When Sn2Nb in P6_222 is calculated with DFT (r2SCAN), the V/N is 20.7 A^3/atom. Experiment gives Sn2Nb (Fddd) a volume of 22.19 Å³/atom (diffraction). We ran hybrid DFT (HSE06) on La2HgO2S2 in P42/nmc and found that its E_form is -2.42 eV atom⁻¹. When Ti2ScB2O in Cmmm is calculated with DFT-PBE, the density is 4.54 g/cc, the E_compound − E_competing phases is -2 meV/atom, the E_coh is 6.60 eV atom⁻¹ and the electronic DOS g(EF) is 0.25 per eV per atom. When AlNi2Si in Fm-3m is calculated with DFT (r2SCAN), the mismatch between the occupied Ni d states and those of Pd is 0.40 eV. We ran DFT (r2SCAN) on HgTi2C in P6_3/mmc and found that its E_form is -0.68 eV atom⁻¹. We ran DFT-PBE on copper(II) tantalate in Immm and found that its density is 7.92 g/cc, its E_compound − E_competing phases is 41 meV/atom and its E_coh is 6.57 eV atom⁻¹. We ran hybrid DFT (HSE06) on CdPbF4 in I4_1/amd and found that its calculated bandgap energy is 5.31 eV. We ran DFT-PBE on skutterudite Os4LaP12 and found that its V/N is 15.9 A^3/atom. We ran r2SCAN, from the Fermi surface on Co2FeO4 in R-3m and found that its average plasma frequency is 0.84 eV. When FeCu4S5 in P2 is calculated with DFT-PBE, the net magnetic moment μ is 0.00 μB/atom. When cubic potassium hexabromopalladate is calculated with r2SCAN+rVV10, the V/N is 29.3 A^3/atom. When In5Au2Ag3Se10 in P1 is calculated with r2SCAN+rVV10, the E_form is -0.44 eV atom⁻¹. We ran DFT (r2SCAN) on PtNi in R-3m and found that its maximum on-site magnetic moment is 1.02 Bohr magnetons, its net magnetization is 0.50 T, its spin polarization ratio at the Fermi energy (absolute value) is 41 % and its energy of the lowest non-ferromagnetic order relative to the ferromagnetic state is 83 meV per magnetic atom. When Ni0.5Pt0.5 (alloy, Fm-3m) is measured, the ordered moment is 0.28 μB (for Ni, magnetic diffuse neutron scattering) and the saturation moment per atom is 0.22 μB (average moment per atom). We ran hybrid DFT (HSE06) on InBi3Se6 in R3m and found that its calculated Eg^dir is 0.98 eV. We ran DFT (r2SCAN) on Ba2ThTiO6 in Fm-3m and found that its density is 6.97 g/cc and its E_coh is 6.65 eV atom⁻¹. When WMgTe2Cl2 in P3m1 is calculated with r2SCAN+rVV10, the E_form is -1.14 eV atom⁻¹. When delta-Al3Ni2 in P-3m1 is calculated with DFT (r2SCAN), the density is 4.87 g/cc, the E_compound − E_competing phases is -25 meV/atom, the E_coh is 4.66 eV atom⁻¹ and the electronic DOS g(EF) is 0.23 per eV per atom. Measurements on Al3Ni2 (P-3m1) find a density of 4.787 g/cm³ (X-ray). We ran DFT (r2SCAN) on HgPbO2 in C2/c and found that its V/N is 21.1 A^3/atom. When TiCrCl3F3 in C2/c is calculated with r2SCAN+U, the V/N is 21.9 A^3/atom. When Re2Si in I4/mmm is calculated with DFT-PBE, the V/N is 13.7 A^3/atom. When beryllium aluminium oxide in Fd-3m is calculated with PBE0, the V/N is 8.1 A^3/atom. Experimentally, BeAl2O4 (Pnma) has a volume of 8.14 Å³/atom (diffraction). We ran TASK on Li2BaSnS4 in I-42m and found that its calculated offset of the lowest direct gap above the band gap from the TASK meta-GGA is 0.00 eV. When TcCuOCl3 in Pmmn is calculated with r2SCAN+rVV10, the V/N is 18.4 A^3/atom. We ran hybrid DFT (HSE06) on Rb2PaTaSe6 in P21/c and found that its calculated bandgap energy is 1.90 eV.